First-principles data

According to DFT (PBE), rhombohedral HfZr$_2$Nb$_2$O$_{10}$ (space group R$\bar{3}$m) (+1% biaxial strain in the (0001) plane) has a lattice constant a of 3.612 Å, a lattice constant c of 43.35 Å, a density of 7.186 g/cm³, a mean distance to the nearest neighbour of 2.176 Å, a shortest distance from O to its first shell of neighbours of 2.143 Å and a longest distance from O to its first shell of neighbours of 2.563 Å. According to DFT (PBE), GeSn5N8 (space group Pm) has a lattice constant a of 8.701 Å, a lattice constant b of 3.409 Å, a lattice constant c of 8.801 Å, a density of 5.686 g/cm³, a mean distance to the nearest neighbour of 1.998 Å and a β of the conventional cell of 119.5 °. At the DFT (PBEsol) level, orthorhombic Co$_3$Au$_3$Sn$_2$ (space group Amm2) (remark: doubtful) shows a lattice constant a of 4.072 Å, a lattice constant c of 11.23 Å and a shortest distance from Sn to its first shell of neighbours of 2.646 Å. According to DFT-LDA, Al2Zn2K (space group I4/mmm) has a lattice constant a of 4.348 Å, a lattice constant c of 10.90 Å, a density of 3.606 g/cm³ and a mean distance to the nearest neighbour of 2.729 Å. According to DFT (PBEsol), PbSbAsO6 (space group P312) (-1.2% biaxial strain in the (0001) plane) has a lattice constant a of 5.089 Å, a lattice constant c of 5.477 Å, a density of 6.756 g/cm³, a mean distance to the nearest neighbour of 1.956 Å, a shortest distance from Sb to its first shell of neighbours of 1.995 Å and a longest distance from Sb to its first shell of neighbours of 1.995 Å. According to DFT (PBE), InGaAl2N4 (space group Pm) has a lattice constant a of 5.266 Å, a lattice constant b of 3.246 Å, a lattice constant c of 5.687 Å, a density of 5.032 g/cm³, a mean distance to the nearest neighbour of 1.936 Å and a β of the conventional cell of 90.18 °. According to DFT (PBEsol), orthorhombic Sr$_2$LaNbO$_6$ (space group Pmm2) has a lattice constant a of 3.993 Å, a lattice constant b of 7.832 Å, a lattice constant c of 5.472 Å, a density of 4.882 g/cm³, a mean distance to the nearest neighbour of 2.089 Å and a shortest distance from O to its first shell of neighbours of 1.835 Å. At the DFT (PBE) level, orthorhombic HfTiGe$_2$Si$_2$ (space group F222) (-1.6% biaxial strain in the (010) plane) shows a lattice constant a of 4.966 Å, a lattice constant b of 8.692 Å, a lattice constant c of 8.769 Å, a density of 7.507 g/cm³, a mean distance to the nearest neighbour of 2.611 Å and a shortest distance from Ti to its first shell of neighbours of 2.627 Å. According to DFT (PBEsol), calcite-type GaBO3 (space group R-3c) (+1% biaxial strain in the (0001) plane) has a lattice constant a of 4.636 Å, a lattice constant c of 14.06 Å, a density of 4.892 g/cm³, a mean distance to the nearest neighbour of 1.511 Å, a shortest distance from O to its first shell of neighbours of 1.387 Å and a longest distance from O to its first shell of neighbours of 1.387 Å. Measurements on unstrained GaBO3 (R-3c) find a = 4.566, c = 14.176 Å (100 K, diffraction). At the DFT (PBE) level, a two-dimensional (2D) nanosheet of tungsten diselenide shows a lattice constant a of 3.318 Å, a mean distance to the nearest neighbour of 2.548 Å, a height between the outermost atoms of 3.361 Å, a shortest distance from Se to its first shell of neighbours of 2.548 Å and a longest distance from Se to its first shell of neighbours of 2.548 Å. At the DFT (PBEsol) level, rhombohedral HfZr$_2$TiO$_8$ (space group R3m) shows a lattice constant a of 3.544 Å, a lattice constant c of 34.23 Å, a density of 7.180 g/cm³ and a mean distance to the nearest neighbour of 2.123 Å. At the DFT-LDA level, zinc-blende aluminum arsenide (space group F$\bar{4}$3m) shows a lattice constant a of 5.645 Å, a density of 3.763 g/cm³, a mean distance to the nearest neighbour of 2.444 Å and a shortest distance from Al to another atom of 2.444 Å. In the lab, it shows a = 5.66 Å (298 K) and a density of 3.7 g/cm³. According to DFT (PBEsol), tetragonal ZrNbN$_2$ (space group P4/mmm) has a lattice constant a of 3.155 Å, a lattice constant c of 4.472 Å, a density of 7.915 g/cm³ and a mean distance to the nearest neighbour of 2.231 Å. At the PBE+U level, CdNi2Nb2O9 (space group Cmc21) shows a lattice constant a of 23.90 Å, a lattice constant b of 5.396 Å and a lattice constant c of 5.487 Å. At the DFT (r2SCAN) level, cubic PbTiS$_3$ (space group Pm$\bar{3}$m) shows a lattice constant a of 4.760 Å, a density of 5.410 g/cm³, a mean distance to the nearest neighbour of 2.577 Å, a shortest distance from Pb to its first shell of neighbours of 3.366 Å and a longest distance from Pb to its first shell of neighbours of 3.366 Å. Measurements on PbTiS3 (tetragonal) find a density of 5.6 g/cm³ (experimental density). According to DFT (PBEsol), tetragonal TlPbI$_2$Br (space group P4/mmm) (at 1.5 GPa) has a lattice constant a of 6.075 Å, a lattice constant c of 5.647 Å, a density of 5.937 g/cm³, a mean distance to the nearest neighbour of 3.174 Å, a shortest distance from I to its first shell of neighbours of 3.038 Å and a longest distance from I to its first shell of neighbours of 3.038 Å. At the DFT (PBE) level, zinc-blende Si$_{0.5}$Ge$_{0.5}$ (space group F$\bar{4}$3m) shows a lattice constant a of 5.612 Å, a density of 3.784 g/cm³, a mean distance to the nearest neighbour of 2.430 Å, a shortest distance from Si to its first shell of neighbours of 2.430 Å and a longest distance from Si to its first shell of neighbours of 2.430 Å. At the rev-vdW-DF2 level, 2H-chromium diselenide (+2% biaxial strain in the (0001) plane) shows a lattice constant a of 3.259 Å, a lattice constant c of 12.61 Å, a density of 6.010 g/cm³, a mean distance to the nearest neighbour of 2.441 Å, a shortest distance from Cr to its first shell of neighbours of 2.441 Å and a longest distance from Cr to its first shell of neighbours of 2.441 Å. At the DFT (PBE) level, HfZrGe2O8 (space group I-4) (-0.75% biaxial strain in the (001) plane) shows a lattice constant a of 4.875 Å, a lattice constant c of 10.72 Å, a density of 7.080 g/cm³, a mean distance to the nearest neighbour of 1.855 Å, a shortest distance from O to its first shell of neighbours of 1.799 Å and a longest distance from O to its first shell of neighbours of 1.800 Å. At the DFT (PBEsol) level, monoclinic ordered Ga$_{1.5}$Al$_{0.5}$O$_3$ (space group Cm) (at 3 GPa) shows a lattice constant a of 12.06 Å, a lattice constant b of 2.991 Å, a lattice constant c of 5.751 Å, a density of 5.480 g/cm³, a mean distance to the nearest neighbour of 1.848 Å and a shortest distance from Ga to its first shell of neighbours of 1.826 Å. At the DFT (PBE) level, tetragonal Mn$_6$InGaC$_2$ (space group P4/mmm) (+1.5% biaxial strain in the (001) plane) shows a lattice constant a of 3.919 Å, a lattice constant c of 7.769 Å, a density of 7.491 g/cm³, a mean distance to the nearest neighbour of 2.102 Å, a shortest distance from Mn to its first shell of neighbours of 1.927 Å and a longest distance from Mn to its first shell of neighbours of 1.964 Å. According to DFT (PBEsol), monoclinic ZrSi$_2$O$_6$ (space group C2) (+1.2% uniaxial strain along [010]) has a lattice constant a of 9.899 Å, a lattice constant b of 4.954 Å, a lattice constant c of 5.800 Å, a density of 2.844 g/cm³, a mean distance to the nearest neighbour of 1.668 Å and a shortest distance from Zr to its first shell of neighbours of 1.935 Å. At the DFT (PBE) level, orthorhombic PtNiCu$_2$Al$_4$ (space group Pmmm) (-3% biaxial strain in the (001) plane) shows a lattice constant a of 2.914 Å, a lattice constant b of 5.749 Å, a lattice constant c of 6.339 Å, a density of 7.645 g/cm³, a mean distance to the nearest neighbour of 2.560 Å and a shortest distance from Al to its first shell of neighbours of 2.531 Å. At the DFT-LDA level, tetragonal VTiCN (space group P4/mmm) shows a lattice constant a of 2.943 Å, a lattice constant c of 4.105 Å, a density of 5.829 g/cm³, a mean distance to the nearest neighbour of 2.053 Å, a shortest distance from Ti to its first shell of neighbours of 2.053 Å and a longest distance from Ti to its first shell of neighbours of 2.081 Å. At the DFT (PBEsol) level, trigonal Pt$_3$In$_5$Al (space group P3m1) (-0.5% uniaxial strain along [0001]) shows a lattice constant a of 4.423 Å, a lattice constant c of 11.07 Å, a density of 10.50 g/cm³, a mean distance to the nearest neighbour of 2.691 Å, a shortest distance from Al to its first shell of neighbours of 2.622 Å and a longest distance from Al to its first shell of neighbours of 2.691 Å. At the DFT (PBEsol) level, cubic Ba$_2$TiSnO$_6$ (space group Fm$\bar{3}$m) shows a lattice constant a of 8.103 Å, a density of 6.707 g/cm³ and a mean distance to the nearest neighbour of 2.164 Å. According to DFT (r2SCAN), trigonal MgCd$_2$ZnS$_4$ (space group P3m1) (-1% uniaxial strain along [1-100]) has a lattice constant a of 4.003 Å, a lattice constant c of 13.25 Å, a density of 3.970 g/cm³, a mean distance to the nearest neighbour of 2.437 Å, a shortest distance from Zn to its first shell of neighbours of 2.332 Å and a longest distance from Zn to its first shell of neighbours of 2.425 Å. According to DFT (PBE), monoclinic AgCu$_4$Al$_5$ (space group C2/m) has a lattice constant a of 12.35 Å, a lattice constant b of 4.115 Å, a lattice constant c of 7.103 Å, a density of 5.533 g/cm³, a mean distance to the nearest neighbour of 2.506 Å and a β of the conventional cell of 124.3 °. According to DFT (PBE), PtNiAl2 (space group Pmn21) (-3% uniaxial strain along [010]) has a lattice constant a of 4.180 Å, a lattice constant b of 5.062 Å, a lattice constant c of 5.237 Å, a density of 9.223 g/cm³, a mean distance to the nearest neighbour of 2.519 Å and a shortest distance from Al to its first shell of neighbours of 2.483 Å. According to DFT (PBEsol), trigonal Ba$_3$ZrTi$_2$O$_9$ (space group P$\bar{3}$m1) has a lattice constant a of 5.707 Å, a lattice constant c of 7.000 Å, a density of 6.248 g/cm³ and a mean distance to the nearest neighbour of 2.154 Å. According to DFT (PBEsol), CdZn4S5 (space group R3m) has a lattice constant a of 3.841 Å, a lattice constant c of 47.58 Å, a density of 4.377 g/cm³, a mean distance to the nearest neighbour of 2.335 Å, a shortest distance from Zn to its first shell of neighbours of 2.311 Å and a longest distance from Zn to its first shell of neighbours of 2.342 Å. According to DFT (PBEsol), trigonal Ti$_2$VCu$_3$ (space group P3m1) (at 15 GPa) has a lattice constant a of 2.539 Å, a lattice constant c of 13.10 Å, a density of 7.658 g/cm³, a mean distance to the nearest neighbour of 2.522 Å and a mean distance from the V site to its 12 nearest neighbours of 2.602 Å.